Computed values

HSE predicts that SrNiCl6 (R-3m) (remark: doubtful: it relaxed to a cell whose proportions differ from the given one's by over 8%) has an effective mass of electrons of 0.60 m₀. PET-MAD-S 1.6 (machine-learned potential) gives antiperovskite AlCTi3 (biaxial ε∥ = +2.4%, (001) plane) a volume of 15.0 Å3/atom. AM05 predicts that AgCaLaMg (Imm2) has an electronic density of states near the Fermi level (within about 0.4 eV) of 0.792 states/eV per atom and a mixing energy relative to CaMg2La and CaAg2La in the Fm-3m structure of 45.81 meV per atom. HSE predicts that SrHfO3 (R-3) has a calculated direct band gap of 6.249 eV. In experiments on SrHfO3 (Pnma), the band gap is 6.1 eV (film, spectroscopic ellipsometry). PBEsol+DMFT predicts that L12 Fe3Pt (Pm-3m) (+2.4% biaxial strain in the (110) plane, other dimensions held) has a maximum PM-phase persistent d-shell moment of 2.507 μ_B and a maximum equal-time d-shell moment of 2.769 μ_B. r²SCAN gives CN2VW2 (C2) (at 5 GPa) (remark: without LO-TO splitting) a highest Γ-point phonon frequency of 738 1/cm. HSE gives Cd2Nb2S7 (C2/m) a density ρ of 3.531 g cm⁻³, an avg. NN distance rNN of 2.371 Å, a unit cell dimension a of 7.571 Å, a lattice constant b of 12.16 Å, a c of 6.488 Å and an interaxial angle β in the conventional cell of 90.85 deg. r²SCAN gives GeNiPd (P4/nmm) (uniaxially strained by +0.5% along [001]) an electron-phonon resistivity at 300 K of 12.0 μΩ·cm. r²SCAN gives LaMnSi2 (Cmcm) a formation enthalpy of -0.65 eV atom⁻¹. GGA-PBEsol gives AlH4Na (Cmcm) a formation enthalpy of -0.12 eV atom⁻¹. Experimentally, AlH4Na (I41/a) has a formation enthalpy of -114 kJ/mol, or -0.197 eV/atom (298.15 K). DFT-LDA predicts that Cd2MgSe4Zn (R3m) (remark: doubtful: it includes the strain energy of another functional's geometry) has a formation enthalpy of -0.70 eV atom⁻¹. GGA-PBEsol gives AsSeTlZn (R3m) a wavenumber of the lowest-lying optical phonon at the Brillouin zone centre (negative if imaginary) of 36.36 1/cm.